Computed values

revPBE gives rhombohedral Al1 Ga1 In1 O6 Sc1 (space group R3, #146) (remark: doubtful: it includes the strain energy of another functional's geometry) a mixing enthalpy with respect to R3 InAlGa₂O₆ and R3 InSc₂AlO₆ of -2.390 meV/atom.
r2SCAN gives the (001) face of orthorhombic FeTe₂ (9.6 Å thick film) (remark: doubtful) a vacuum work function of 4.89 eV.
PBE+D4 predicts that a 2D slab of tetragonal AgI (layer count 1) has an electron affinity of 3.55 eV.
PBE gives the (100) face of tetragonal Ge1 Zn3 (space group I4/mmm, #139) (8.1 Å thick film) a mean nearest-neighbor separation of 2.573 Å, a separation of the film's two opposite outermost atomic planes of 8.742 Å and a shortest interatomic distance d_min of 2.511 Å.
LDA predicts that the (100) face of monoclinic Al5 Ni2 (space group C2/m, #12) (13.3 Å thick film) (remark: doubtful: it includes the strain energy of another functional's geometry) has a surface energy γ of 1.36 J/m^2.
LDA gives monoclinic Bi1 In1 Se3 (space group C2/m, #12) (remark: doubtful) a harmonic average of the effective mass of holes over crystal directions of 0.572 m0.
PET-OMAD-S (machine-learned potential) gives the (110) surface of TaW3 (space group Fm-3m) (6.7 Å film) a surface energy γ of 3.36 J/m^2.
PBEsol gives Ti_Sc in C15 ScNi₂ (1 out of 8) a density of states within about 0.4 eV of the Fermi energy of 0.852 states/eV per atom.
r²SCAN+D3(BJ)-ATM predicts that rhombohedral ordered GaP₀.₅Sb₀.₅ (space group R3m, #160) has a volume of 24.1 Å3/atom.
PBEsol gives Cu_Pd (14-fold site) in tetragonal Pd2 Si4 Ti1 W1 (space group P4/mmm, #123) (1 out of 8) a substitution energy E_sub of 0.95 eV.
PBE predicts that monoclinic Al3 Ga1 O12 Zn6 (space group Cm, #8) has an average distance between Zn and its 4 nearest neighbours of 1.976 Å.
LDA predicts that reidite (ZrSiO₄) has a calculated energy gap of 4.08 eV. In experiments on ZrSiO4 (I41/amd), the band gap is 7.1 eV (estimate from synchrotron-excited luminescence spectra).